monoclinic Al$_2$GeSiO$_7$ in Cm, monoclinic / DFT-r2SCAN (remark: doubtful: it includes the strain energy of another functional's geometry) / formation energy: -2.76 eV per atom
trigonal Hf$_4$ZrSe$_9$Te in P3m1, trigonal / PBE+D3(BJ) / unit cell dimension a: 3.732 Å / cell parameter along the c axis: 30.66 Å / density: 7.382 g/cm^3 / mean nearest-neighbor separation: 2.685 Å
cubic Zn$_3$Sb$_2$ in Pn$\bar{3}$m, cubic / DFT-PBEsol / density: 5.992 g/cm^3 / mean nearest-neighbor separation: 2.705 Å / unit cell dimension a: 6.246 Å / ⟨d$_{NN}$⟩ (Sb site, 6-fold coordination): 2.705 Å [expt.: Zn3Sb2 (orthorhombic): density = 6.33 g/cm³]
B2Nb2SO7 in Cm / DFT-PBEsol / electron band mass: 1.81 m_0
monoclinic WMoSSe$_3$ in Cm, monoclinic / PBE+D3(BJ) / theoretical E$_g$ (direct): 1.274 eV
hexagonal Au$_2$Al in P6$_3$/mmc, hexagonal / DFT-r2SCAN / density: 14.07 g/cm^3 / mean nearest-neighbor separation: 2.676 Å / unit cell dimension a: 4.516 Å / cell parameter along the c axis: 5.627 Å / ⟨d$_{NN}$⟩ (Au site, 14-fold coordination): 2.997 Å
cubic MnFe$_3$ in Pm$\bar{3}$m, cubic / DFT-PBE (remark: doubtful) / second-order elastic constant C$_{44}$: 227.8 GPa / Poisson's ratio (Voigt–Reuss–Hill average): 0.259 / longitudinal acoustic velocity (polycrystalline average): 7.538 km/s / v$_t$ (polycrystal): 4.301 km/s / Debye characteristic temperature from elastic data: 650.4 K
Hf2Ta3O10 in C2/m / MACE-MPA-0 (machine-learned potential) / lowest Γ-point phonon frequency excluding acoustic modes (imaginary reported as negative): 65.16 cm-1
MnP-type NiSi in Pnma, +1% uniaxial strain along [001] / PET-OMat-S (machine-learned potential) (remark: doubtful: it relaxed to a cell whose proportions differ from the given one's by over 8%) / ΔE vs. the undeformed cell: 0.432 meV/atom / uniaxial stress (tension positive): 1.119 GPa
rhombohedral Ta$_2$CS in R$\bar{3}$m, rhombohedral, -3.6% biaxial strain in the (10-10) plane / PET-OMAD-S (machine-learned potential) / average volume per atom: 13.0 A^3/atom
monoclinic ordered Mg$_{0.75}$Hg$_{0.25}$F$_2$ in C2/m, monoclinic / DFT-PBE (remark: doubtful) / harmonic average of the effective mass of holes over crystal directions: 2.744 m_0
antiperovskite Sc$_3$InN in Pm$\bar{3}$m, cubic, -3% biaxial strain in the (001) plane / DFT-PBE / DOS within ~0.2 eV of E$_F$: 0.448 states/eV per atom / ΔE vs. the undeformed cell: 26.21 meV/atom / mean in-plane stress (negative in compression): -8.384 GPa
tetragonal Ca$_2$CuAsO$_4$ in P4/mmm, tetragonal / MACE-MPA-0 (machine-learned potential) / average volume per atom: 13.2 A^3/atom
rhombohedral ordered SnTe$_{1.5}$S$_{0.5}$ in R$\bar{3}$m, rhombohedral / DFT-HSE06 / theoretical band gap: 0.00 eV
cubic perovskite BaMoO$_3$ / DFT-PBEsol / formation energy: -2.56 eV per atom [expt.: formation enthalpy = -1227 kJ/mol (give or take 0.031, at 298 K, by bomb calorimetry and emf)]
orthorhombic Ba$_2$OBr$_2$ in Cmmm, orthorhombic / DFT-PBE / static relative permittivity: 13.3
tetragonal HfZrSi$_2$O$_8$ in I$\bar{4}$, tetragonal, +2% uniaxial strain along [001] / PET-MAD-S 1.6 (machine-learned potential) / ΔE vs. the undeformed cell: 3.174 meV/atom / uniaxial stress (tension positive): 5.013 GPa
monoclinic AgAlB$_4$C$_4$ in P2/m, monoclinic / PET-OMat-S (machine-learned potential) / average volume per atom: 9.6 A^3/atom
Cu2TlSe2 in I4/mmm, +2.4% biaxial strain in the (100) plane / PW91 / DOS within ~0.2 eV of E$_F$: 0.448 states/eV per atom
monoclinic ordered Mg$_{0.25}$Zn$_{0.75}$S in Pm, monoclinic / LAK / electron band mass: 0.24 m_0
tetragonal Pb$_2$ZnH$_6$ in I4/mmm, tetragonal / rev-vdW-DF2 / formation energy: 0.42 eV per atom
ordered AlSe$_{0.5}$S$_{0.5}$, 2D slab, +6% biaxial strain in its plane / RPBE / ionization energy: 5.67 eV
RuIr2VO8 in Cmm2, on the lattice of RuIr2NbO8 / DFT-PBE / mean nearest-neighbor separation: 1.978 Å / ⟨d$_{NN}$⟩ (V site, 6-fold coordination): 1.966 Å
orthorhombic PdAsSe in Immm, orthorhombic / PBE+D3(BJ) / unit cell dimension a: 3.686 Å / unit-cell parameter b: 5.458 Å / cell parameter along the c axis: 10.69 Å / density: 8.043 g/cm^3 / mean nearest-neighbor separation: 2.650 Å / minimum first-shell coordination distance d$_{min}$ of Pd: 2.630 Å [expt.: PdAsSe (kalungaite, Pa-3): density = 7.59 g/cm³ (calculated from X-ray cell, natural mineral)]